Simulation summary

Task: estimate the revPBE+D3(BJ) result for Ga2 S1 Se1 (P3̄m1, trigonal).
Answer: formation enthalpy -0.7 eV atom⁻¹

Task: estimate the LDA result for S5 Sn2 Te3 W2 (P3m1, trigonal) (biaxial ε_∥ = -0.5%, (0001) plane).
Answer: density of states N(E) averaged over approximately E_F ± 0.4 eV 0.244 states/eV per atom

Task: estimate the mBJ result for Al2 As5 In4 Sb1 (P1, triclinic).
Answer: harmonic average of the effective mass of holes over crystal directions 0.166 m₀

Q: What does LDA give for Hf3 Si4 Zr1 (Pm, monoclinic)?
A: The density of states N(E) averaged over approximately E_F ± 0.2 eV is 0.246 states/eV per atom.

Task: estimate the LDA result for Au1 Bi1 O2 (P4mm, tetragonal).
Answer: calculated E_gap 0.0 eV

Task: estimate the GW (G0W0 from PBE) result for Zr2SSe3 (P3m1) (on the lattice of Sn2SSe3).
Answer: calculated smallest direct gap 1.583 eV

Task: estimate the GFN1-xTB (tight binding) result for Al2Ga3P5 (R3m).
Answer: volume per atom 22 Å^3/atom

Task: estimate the PBE result for defect chalcopyrite ZnGa₂S₄ (I4̄, tetragonal) (biaxially strained by +2% in the (001) plane, cell otherwise fixed).
Answer: calculated E_gap 2.1 eV

Task: estimate the LDA result for CrMoO6 (P4212).
Answer: volume per atom 12 Å^3/atom

Task: estimate the MEAM (force field) result for Y (Im3̄m, cubic) (external pressure of 6 GPa).
Answer: volume per atom 30 Å^3/atom
In experiments on Y (P63/mmc) at ambient pressure, the volume is 33.79 Å³/atom (diffraction).

Q: What does EAM (force field) give for Fe6 Ni1 Pd1 (P4/mmm, tetragonal) (biaxial ε_∥ = -3%, (001) plane) (remark: doubtful: it relaxed to a cell whose proportions differ from the given one's by over 8%)?
A: The volume per atom is 12 Å^3/atom.

Q: What does r2SCAN give for O6 Pb2 Sn1 Ti1 (P4mm, tetragonal)?
A: The electron effective mass is 0.53 m₀.

Q: What does PBEsol give for ZrSnGe2O8 (P2/m)?
A: The harmonic average of the effective mass of holes over crystal directions is 1.490 m₀.

Q: What does rigid-ion Morse (force field) give for Ge1 O4 Si1 (F4̄3m, cubic)?
A: The volume per atom is 19 Å^3/atom.

Task: estimate the r2SCAN+D3(BJ) result for BaNa2S2 (P-3m1) (on the lattice of BaAg2S2).
Answer: harmonic average of the effective mass of holes over crystal directions 0.927 m₀

Q: What does r2SCAN+D3(BJ)-ATM give for N4 Sn3 (I4̄3d, cubic)?
A: The formation enthalpy is 0.2 eV atom⁻¹.

Q: What does AM05 give for Au1 K1 S1 (Cmcm, orthorhombic) (uniaxial strain ε = -2.4% along [001])?
A: The electron effective mass is 0.49 m₀.

Task: estimate the PBE result for Bi2 Pb1 Pt4 Sb1 (Pmm2, orthorhombic).
Answer: calculated E_gap 0.0 eV

Q: What does PET-OMat-S (machine-learned potential) give for Ge1 Pt4 Si1 (P6̄m2, hexagonal)?
A: The volume per atom is 16 Å^3/atom.

Task: estimate the LDA result for ScInGa2O6 (R3) (+1.5% biaxial strain in the (0001) plane, other dimensions held).
Answer: electron effective mass 0.28 m₀

Task: estimate the MACE-MPA-0 (machine-learned potential) result for Ca1 Ga1 O4 Y1 (I4mm, tetragonal).
Answer: volume per atom 12 Å^3/atom

Q: What does LAK give for rock-salt TiN (Fm-3m) (+1% biaxial strain in the (110) plane)?
A: The density of states N(E) averaged over approximately E_F ± 0.2 eV is 0.401 states/eV per atom and the avg. Fermi velocity v_F is 7.415 10⁵ m/s.

Task: estimate the MEAM (force field) result for Fe3Co5 (Amm2).
Answer: Hill-averaged shear modulus G_H 76.00 GPa and Hill Young's modulus E_H 202.9 GPa

Task: estimate the PBE result for Hf1 O8 V3 (C2/m, monoclinic).
Answer: a-axis length 9.256 Å, b lattice parameter 5.945 Å, lattice constant c 4.656 Å, calculated density 5.954 g/cc, average nearest-neighbor distance ⟨d_NN⟩ 1.942 Å and cell angle beta (conventional cell) 90.67 degrees